{"compound": "CdAl2S4 (cadmium aluminum sulfide)", "space_group": "#62", "method": "HSE06+D3", "volume [Å³ per atom]": 21, "expt.": "CdAl2S4 (I-4): volume = 22.82 Å³/atom (diffraction)"}